Y4PtAu3 (Pmm2)
functional: DFT-r2SCAN
EFG tensor eigenvalue V_zz for Pt: -15.2 ×10²¹ V/m²
(V_xx − V_yy)/V_zz at the Pt site: 0.56

Sm2InGe2 (P4/mbm)
functional: DFT-r2SCAN
enthalpy of formation: -0.84 eV per atom

C4H14F5N2Sc (Ibam), hole-type charge carriers
functional: HSE06+SOC
remark: The holes are so heavy that they may hop rather than move in bands, which the calculation assumes
S at carrier concentration 1e+18 cm⁻³ and T = 600 K: 821 uV/K
S at carrier concentration 1e+19 cm⁻³ and T = 600 K: 623 uV/K
S at carrier concentration 1e+20 cm⁻³ and T = 600 K: 424 uV/K
S at carrier concentration 1e+21 cm⁻³ and T = 600 K: 222 uV/K

NZP-type RbZr2(PO4)3, niobium at the zirconium position, growth conditions giving the lowest defect formation energy
functional: r2SCAN with HSE06 band edges
defect formation energy at the valence band maximum (q = +1): -3.65 eV
defect formation energy at the valence band maximum (q = 0): 0.33 eV
defect formation energy at the valence band maximum (q = -1): 5.35 eV
defect formation energy at the valence band maximum (q = -2): 11.61 eV

Ba2CeNpO6 (Fm-3m)
functional: DFT-r2SCAN
calculated E_gap: 0.49 eV

K3AuS2 (R-3c), 197Au Mössbauer parameters
functional: r2SCAN+rVV10
QS(Au): -6.50 mm/s
EFG tensor eigenvalue V_zz for Au: -61.3 ×10²¹ V/m²
(V_xx − V_yy)/V_zz at the Au site: 0.00

LaRhIrSb2 (P4/nmm)
functional: DFT-r2SCAN
EFG tensor eigenvalue V_zz for Ir: -4.87 ×10²¹ V/m²
(V_xx − V_yy)/V_zz at the Ir site: 0.00
Ir NQCC (absolute value): 96.1 MHz
maximum iridium nuclear quadrupole resonance (NQR) frequency: 48.1 MHz

HfMnZn4 (F-43m)
functional: r2SCAN+SOC
orbital moment μ_L of Hf with magnetisation parallel to [1 −1 1]: -0.070 Bohr magnetons
orbital moment μ_L of Mn with magnetisation parallel to [1 −1 1]: 0.003 Bohr magnetons
orbital moment μ_L of Hf with magnetisation parallel to [110]: -0.024 Bohr magnetons

AgHg2GaS4 (I-42m)
functional: GW (G0W0 from r2SCAN)
calculated E_gap: 1.29 eV

TaVPd6 (P4/mmm)
functional: DFT-r2SCAN
EFG tensor eigenvalue V_zz for Ta: -5.75 ×10²¹ V/m²
(V_xx − V_yy)/V_zz at the Ta site: 0.20
Ta NQCC (absolute value): 440 MHz
maximum tantalum nuclear quadrupole resonance (NQR) frequency: 94.0 MHz
EFG tensor eigenvalue V_zz for V: 2.49 ×10²¹ V/m²
(V_xx − V_yy)/V_zz at the V site: 0.12

Cs2K2Au2O (C2/m), 197Au Mössbauer parameters
functional: DFT-r2SCAN
QS(Au): 0.15 mm/s
EFG tensor eigenvalue V_zz for Au: 1.25 ×10²¹ V/m²
(V_xx − V_yy)/V_zz at the Au site: 0.97

Mg3IrIn (P2_1/m)
functional: DFT-r2SCAN
EFG tensor eigenvalue V_zz for Ir: -6.80 ×10²¹ V/m²
(V_xx − V_yy)/V_zz at the Ir site: 0.03
Ir NQCC (absolute value): 134 MHz
maximum iridium nuclear quadrupole resonance (NQR) frequency: 67.1 MHz

CuIrTe4 (C2/m)
functional: r2SCAN+rVV10
Ir NQCC (absolute value): 137 MHz
maximum iridium nuclear quadrupole resonance (NQR) frequency: 68.5 MHz

WO3 (P2_1/c), cobalt in an interstitial position
functional: r2SCAN with HSE06 band edges
remark: further charges may be stable
classical barrier for nonradiative electron capture in the +3 charge state: 0.29 eV

Ag2AuZn4 (Cmmm)
functional: DFT-r2SCAN
EFG tensor eigenvalue V_zz for Au: -6.84 ×10²¹ V/m²
(V_xx − V_yy)/V_zz at the Au site: 0.06
Au NQCC (absolute value): 90.4 MHz
maximum gold nuclear quadrupole resonance (NQR) frequency: 45.2 MHz

LaBi6O4(PO4)4 (P-1)
functional: DFT-r2SCAN
magnetic moment per atom: 0.00 μ_B/atom

Cs2PbMnF6 (Fm-3m)
functional: r2SCAN+SOC
anisotropy constant K: -0.030 MJ/m³
magnetic anisotropy energy (MAE): -0.036 meV per magnetic atom

TiTaV2O6 (P1)
functional: r2SCAN+U
rms displacement u_rms of V along [100] at T = 298 K: 0.064 Å
rms displacement u_rms of V along [010] at T = 298 K: 0.064 Å
r.m.s. amplitude of thermal vibration of V along the c-axis at T = 298 K: 0.064 Å
rms displacement u_rms of O along [100] at T = 298 K: 0.072 Å
rms displacement u_rms of O along [010] at T = 298 K: 0.073 Å
r.m.s. amplitude of thermal vibration of O along the c-axis at T = 298 K: 0.073 Å

Na3CrNp2N6 (C2/m)
functional: DFT-r2SCAN
distance to the convex hull: 40 meV/atom

a-Sb–Te–Se (21 at.% Sb, 14 at.% Te and 65 at.% Se)
functional: r2SCAN+rVV10
average coordination number: 2.255

I-42d AgGaTe2(110) on R3m GeTe(11-20)
functional: r2SCAN+rVV10 with HSE06 band edges
remark: this method missed its lab check
valence-band offset (AgGaTe2 minus GeTe): -0.57 eV
conduction-band offset (AgGaTe2 minus GeTe): -0.12 eV

Ag2AuAl (P4/nmm)
functional: DFT-r2SCAN
EFG tensor eigenvalue V_zz for Au: 2.05 ×10²¹ V/m²
(V_xx − V_yy)/V_zz at the Au site: 0.00
Au NQCC (absolute value): 27.0 MHz
maximum gold nuclear quadrupole resonance (NQR) frequency: 13.5 MHz

CaNiP4O12 (C2/c), at T = 300 K
functional: r2SCAN+U
90% thermal conductivity accumulation frequency: 198 cm⁻¹

SrMg5Sb4 (P-3m1), hole-type charge carriers
functional: r2SCAN+SOC
remark: The undoped crystal's own electrons and holes change the coefficient by 10 μV/K or more up to 10¹⁸ per cm³ at 600 K and up to 10¹⁹ at 900 K, and the second set's often at heavier doping and lower temperature too. Those values hang on the gap, and on giving electrons and holes the same relaxation time. r2SCAN usually makes a gap too narrow. HSE06 gives these bands a gap of 0.71 eV
maximum PF/τ at 600 K: 9.9 ×10¹⁰ W/(m K² s)
maximum PF/τ at 900 K: 18 ×10¹⁰ W/(m K² s)

Cs3Sb2Br9 (P-3m1)
functional: revTPSS
unit cell dimension a: 8.079 Å
lattice parameter c: 9.846 Å
experiment: a = 7.902, c = 9.712 Å (layered vacancy-ordered perovskite, 300 K, powder XRD)

Ba2MgIr (R3m)
functional: r2SCAN+rVV10
magnetic moment per atom: 0.00 μ_B/atom

Sr5In2As (I4/mcm)
functional: DFT-r2SCAN
magnetic moment per atom: 0.00 μ_B/atom

Zr4V3Mn5 (Amm2)
functional: r2SCAN+SOC
anisotropy constant K: 0.13 MJ/m³
magnetic anisotropy energy (MAE): 0.021 meV per magnetic atom
magnetocrystalline anisotropy field μ₀H_A: 1.2 T
magnetic hardness parameter κ: 1.44
upper bound on (BH)_max: 16 kJ/m³

BiInS2 (C2/c)
functional: HSE06+SOC
Seebeck coefficient S of the undoped material at 300 K: -1 uV/K
Seebeck coefficient S of the undoped material at 600 K: -3 uV/K
Seebeck coefficient S of the undoped material at 900 K: -4 uV/K

Li4SrP2 (R-3m), interstitial strontium, growth conditions giving the lowest defect formation energy
functional: r2SCAN with HSE06 band edges
remark: further charges may be stable
defect formation energy at the valence band maximum (q = +2): -0.55 eV
defect formation energy at the valence band maximum (q = +1): 0.99 eV
defect formation energy at the valence band maximum (q = 0): 2.62 eV

SrIrSi (Cmce)
functional: DFT-r2SCAN
Ir NQCC (absolute value): 576 MHz
maximum iridium nuclear quadrupole resonance (NQR) frequency: 322 MHz

SrPtAsO6 (P312)
functional: DFT-r2SCAN
D_sw: 147 meV Å²
exchange stiffness constant: 0.49 pJ/m